Within DFT-PBE, trigonal Ga2Al2Sr (P-3m1, trigonal) (remark: without LO-TO splitting) is found to have a highest zone-center phonon of 244 cm-1.

Within MACE-MPA-0+D3(BJ) (machine-learned potential), trigonal NaRbSeO4 (P-3m1, trigonal) (remark: without LO-TO splitting) is found to have a highest zone-center phonon of 889 cm-1.

trigonal Zn5CdS5Te (P3m1, trigonal) was studied in Stillinger-Weber (force field) (remark: without LO-TO splitting), where its highest zone-center phonon equals 452 cm-1.

Within MACE-MPA-0 (machine-learned potential), monoclinic GaZnS2Cl (P2/m, monoclinic) (remark: without LO-TO splitting) is found to have a highest zone-center phonon of 365 cm-1.

Within PET-OMat-S (machine-learned potential), monoclinic Hg2Mg4SeSTe4 (C2, monoclinic) (remark: without LO-TO splitting) is found to have a highest zone-center phonon of 301 cm-1.

Within DFT-PBEsol, L12 Ni3Cu (under an applied pressure of 4 GPa) (remark: without LO-TO splitting) is found to have a highest zone-center phonon of 306 cm-1.

orthorhombic ordered W0.25Mo0.75S2 (Imm2, orthorhombic) was studied in GFN1-xTB (tight binding) (remark: doubtful: it relaxed to a cell whose proportions differ from the given one's by over 8%; without LO-TO splitting), where its highest zone-center phonon equals 429 cm-1.

Experiment gives unstrained Sb2Te3 (rhombohedral, R-3m) a highest zone-centre phonon of 165 cm⁻¹ (Raman spectroscopy). Within PBE+D3(BJ), Sb2Te3 (R-3m) (+1% biaxial strain in the (0001) plane) (remark: without LO-TO splitting) is found to have a highest zone-center phonon of 165 cm-1.

B2 YMg (Pm-3m) was studied in DFT-PBEsol (remark: without LO-TO splitting), where its highest zone-center phonon equals 229 cm-1.

In experiments on unstrained ZrBaO3 (cubic perovskite, Pm-3m), the highest zone-centre phonon is 520 cm⁻¹ (ceramic, IR spectroscopy). Within rigid-ion Morse (force field), tetragonal ZrBaO3 (I4/mcm, tetragonal) (uniaxial strain ∥ [001]: -1.5%) (remark: doubtful: the result may have an error that comes from the set-up or the analysis; without LO-TO splitting) is found to have a highest zone-center phonon of 898 cm-1.

Within PET-OMAD-S (machine-learned potential), rhombohedral Si5C3Ge2 (R3m, rhombohedral) (remark: without LO-TO splitting) is found to have a highest zone-center phonon of 760 cm-1.

SnSi3C4 (Amm2) (-1.6% uniaxial strain along [100]) was studied in GFN1-xTB (tight binding) (remark: without LO-TO splitting), where its highest zone-center phonon equals 816 cm-1.